Crystal	Symmetry	System	Functional	Result	experiment
Fe4 La1 P12	#204	-1% biaxial strain in the (001) plane	MACE-MPA-0 (machine-learned potential)	energy relative to the unstrained cell 3.570 meV/atom; mean in-plane stress, positive in tension -4.141 GPa	-
tin monosulfide (SnS)	-	sheet	HSE06	ionization energy 5.0 eV	-
GaB5N3P3	P3m1	at 1.5 GPa	GFN1-xTB (tight binding)	volume 10 Å³/atom	-
LaLuAl2O6	P-3m1	at 6 GPa	r²SCAN	change in volume -3.205 %	-
bismuth-I	-	-	r²SCAN	volume 37 Å³/atom	volume = 34.99 Å³/atom (4 K, diffraction)
ordered IrGe0.5Si0.5	#11	-	GGA-PBEsol	density 13.64 g/cm³; mean distance to the nearest neighbour 2.432 Å; lattice constant a 5.529 Å; lattice constant b 3.415 Å; lattice constant c 6.256 Å; β of the conventional cell 90.06 °	-
N5 Sc3 Y2	#12	+1.2% shear strain between [001] and [010]	GGA-PBE	mean distance to the nearest neighbour 2.262 Å; shortest distance from Y to its first shell of neighbours 2.335 Å; longest distance from Y to its first shell of neighbours 2.451 Å	-
FePtNi2	Pmm2	-1.5% biaxial strain in the (001) plane	GGA-PBE	lattice constant a 3.603 Å; lattice constant b 3.657 Å; lattice constant c 7.480 Å; density 12.41 g/cm³; mean distance to the nearest neighbour 2.531 Å; shortest distance from Fe to its first shell of neighbours 2.490 Å	-
Cd2 Mn3 O8	#12	-	GGA-PBEsol	energy of formation -1.6 eV/atom	-
Cu4CdZnSn2S8	P-42m	+0.5% biaxial strain in the (001) plane	GGA-PBEsol	energy relative to the unstrained cell 0.212 meV/atom; mean in-plane stress, positive in tension 0.389 GPa	-
Hf1 Mo1 Se2 Te2	-	sheet	GGA-PBE	energy of formation -0.6 eV/atom	-
ordered Sn0.75Si0.25Se2	#164	-	PBE+D3(BJ)	lattice constant a 3.747 Å; lattice constant c 24.07 Å; density 5.765 g/cm³; mean distance to the nearest neighbour 2.669 Å	-